orthorhombic PbAg2STe2 (space group Cmc21, No. 36), same cell size and shape as Ag2GeSTe2 | HISS | theoretical band gap: 0.00 eV
AuGaO2 (space group R-3m), at 5 GPa | HSE | theoretical band gap: 1.11 eV
rhombohedral B2PSb (space group R3m, No. 160), uniaxially strained by -1% along [11-20] | HSE | theoretical band gap: 0.76 eV
tetragonal PdCoSc2 (space group P4/mmm, No. 123) | HSE | theoretical band gap: 0.00 eV
tetragonal Ni2LiP2 (space group I4/mmm, No. 139), (001) biaxial strain, ε = +3% | PBEsol+DMFT | theoretical band gap: 0.00 eV
Ga3AlSbAs3 (space group Pm) | HISS | theoretical band gap: 1.23 eV
orthorhombic GaMg2Si (space group Amm2, No. 38) | HISS | theoretical band gap: 0.00 eV
orthorhombic Al2GaN3 (space group Imm2, No. 44) | M11 | theoretical band gap: 9.66 eV [expt.: Al2GaN3 (alloy, P63mc): band gap = 4.87 eV (film, optical transmittance and reflectance)]
tetragonal SnCdNa2Te4 (space group I-4, No. 82) | r²SCAN+D3(BJ)-ATM | theoretical band gap: 1.56 eV
tetragonal Al2InYN4 (space group I-4, No. 82) | r²SCAN | theoretical band gap: 2.26 eV
tetragonal Sr2KSbO (space group P4/mmm, No. 123) | ωB97X | theoretical band gap: 5.16 eV
rhombohedral PtPb4S4Se (space group R-3m, No. 166) | GGA-PBEsol | theoretical band gap: 0.00 eV